Calculated properties

ZnSnO2 in C2/m, (20-1) surface
functional: r2SCAN
ionisation energy: 5.47 eV

KBaP in No. 189
functional: HSE06
calculated energy gap: 1.32 eV

K2AuP in No. 63
functional: r²SCAN+rVV10
V/N: 27.2 A^3/atom
experimental value: volume 27.90 Å³/atom (diffraction)

PrMnO4 in No. 141
functional: r2SCAN
remark: 4f moments left out
maximum magnetic moment on an individual atom: 1.43 μ_B
magnetization: 0.00 T
min(E_non-FM) − EFM: -8 meV per magnetic atom